Computed values

Cd<sub>3</sub>HgZn<sub>2</sub>S<sub>6</sub> (space group P3m1) by PET-OMat-S (machine-learned potential) → volume per atom 24.2 Å3/atom
WMoO<sub>6</sub> (space group R3m), under 6 GPa by r2SCAN → volume per atom 13.6 Å3/atom
SrAgSb (space group P6<sub>3</sub>/mmc) by PBEsol+D3(BJ) → volume per atom 25.8 Å3/atom [experiment: volume = 27.93 Å³/atom (diffraction)]
Ti<sub>2</sub>CSb (space group P6<sub>3</sub>/mmc) by rev-vdW-DF2 → volume per atom 14.9 Å3/atom
ZrTiZnIn (space group P4mm) by HSE06 → volume per atom 18.7 Å3/atom
MgPbS<sub>2</sub> (space group C2/m) by r2SCAN → volume per atom 22.1 Å3/atom
CuAlSiSe<sub>4</sub> (space group I-4) by r2SCAN → volume per atom 22.7 Å3/atom
β-MoGe<sub>2</sub> (space group I4/mmm), +0.8% axial strain in the [001] direction by PBEsol → volume per atom 14.9 Å3/atom [experiment: unstrained MoGe2 (Pnma): volume = 15.65 Å³/atom (diffraction)]
Bi<sub>2</sub>Ir (space group Fm-3m) by LDA → volume per atom 23.9 Å3/atom
RuGe2 (space group C2/m), -1% uniaxial strain along [100] by PET-MAD-S 1.6 (machine-learned potential) → volume per atom 15.5 Å3/atom
RbAlSbH (space group P3m1) by r2SCAN → volume per atom 26.8 Å3/atom
Zr3C2 (space group P-3m1) by r2SCAN → volume per atom 15.7 Å3/atom